First-principles data

ordered Hg₀.₅Zn₀.₅Se (R3m, #160), (112̄0) surface, 10.4 Å thick film | PBEsol | surface formation energy 0.24 J/m^2
BeZnSTe (R3m, #160), (112̄0) surface, 7.8 Å thick film | HSE06@PBE | computed minimum vertical band gap 2.891 eV
β-gallium(III) oxide (C2/m, #12), (100) surface, 18.2 Å thick film | RPBE | conduction band minimum below the vacuum level 4.81 eV; vs experimental value: electron affinity = 4 eV (single crystal, (100) face, photoemission spectroscopy)
Bi2Sb4Se3Te6 (C2/m), sheet, 1 layer | PBE+D3(BJ) | electron effective mass 0.10 mₑ
Ge4Se3S, sheet | HSE06 | conduction band minimum below the vacuum level 3.08 eV
Bi3AsSe6 (Cm) | LDA (remark: doubtful: the gap is so narrow that the bands may be inverted) | harmonic mean of the directional hole effective masses 0.521 mₑ
indium (In) (Im3̄m, #229), (111) surface, 8.8 Å thick film | PBE | average nearest-neighbor distance 3.237 angstrom | film thickness measured between the outermost atomic centers 7.325 angstrom | minimum distance between any two atoms 3.204 angstrom
zirconium titanium oxide (ZrTi₂O) (Cmmm, #65), (100) surface, 11.7 Å thick film | PBEsol (remark: doubtful: it includes the strain energy of another functional's geometry) | surface formation energy 1.99 J/m^2
MoP (P-6m2), (11-20) surface, 9.6 Å film | PBEsol | average nearest-neighbor distance 2.404 angstrom | film thickness measured between the outermost atomic centers 8.282 angstrom | minimum distance between any two atoms 2.356 angstrom
FeIn2S4 (I41/amd), Ag substituting for Fe, 1 in 4 | PBE | lattice parameter along the a axis 7.594 angstrom | c lattice constant 10.74 angstrom | average nearest-neighbor distance at the 4-coordinate dopant site 2.517 angstrom | change in average atomic volume 1.993 %
cobalt nickel silicide (CoNiSi₄) (P1̄, #2), neutral Si-site vacancy (V_Si) (site 2 of 4), 36-atom simulation cell | PBEsol | average outward relaxation of the first-neighbor shell around the defect -0.007 angstrom | largest atomic shift in the host crystal 0.049 angstrom
lithium cobalt chloride (Li₂CoCl₄) (Cmmm, #65), substitutional Cu impurity at the Co site (Cu_Co), sublattice concentration 1/4 | PBE | total magnetic moment per cell 10 μ_B | highest spin magnetic moment among all atomic sites 2.520 μ_B
cobalt tungsten phosphide (CoWP) (Pnma, #62), (001) surface, 6.7 Å thick film | PBEsol | electron work function 4.34 eV
barium tin oxide (BaSnO₂) (P4mm, #99), substitutional In impurity at the Ba site (In_Ba), 25% In-doped | PBEsol | computed largest energy gap near the Fermi level 0.537 eV | computed E_gap (HOMO-LUMO) 0.000 eV
GeSi₃C₃Sn (Cm, #8), (010) surface, 6.9 Å thick film | PBE | IP 4.64 eV
B₆C₃Se₂S, atomically thin sheet | r2SCAN+rVV10 (remark: doubtful) | conduction band minimum below the vacuum level 3.39 eV
CoPtGeSi (Pm), Ga substituting for Si (site 1 of 2), 12.5% Ga | PBE | density of electronic states g(E) within roughly 0.4 eV on either side of the Fermi level 0.348 states/eV per atom
Pt (Fm-3m), (110) surface, 9.7 Å film | PBEsol | average nearest-neighbor distance 2.674 angstrom | film thickness measured between the outermost atomic centers 8.027 angstrom | minimum distance between any two atoms 2.660 angstrom
hafnium tin sulfide (HfSnS₄) (P3m1, #156), substitutional Sc impurity at the Hf site (Sc_Hf), sublattice concentration 1/4 | r2SCAN+D3(BJ) | lattice parameter along the a axis 3.652 angstrom | c lattice constant 11.62 angstrom | average nearest-neighbor distance at the 6-coordinate dopant site 2.565 angstrom | change in average atomic volume -1.612 %
MoGeSi (Pmn2₁, #31), (100) surface, 3.4 Å thick film | LDA (remark: doubtful: it includes the strain energy of another functional's geometry) | surface formation energy 2.25 J/m^2
Li₂H₄O₂BrCl (P2₁/m, #11) | PBEsol | electron effective mass 0.41 mₑ
MnCoFe4O8 (F-43m) | rigid-ion Morse (force field) | transverse elastic wave velocity in the polycrystal 3.464 km s⁻¹ | θD from elastic constants 527.8 K
L10 NiFe | MEAM (force field) | mean atomic volume 11.5 Å³/atom; vs experimental value: volume = 11.49 Å³/atom (diffraction)
Sb₂SeTe₂ (R3m, #160) | PBE+D4 | formation enthalpy -0.18 eV/atom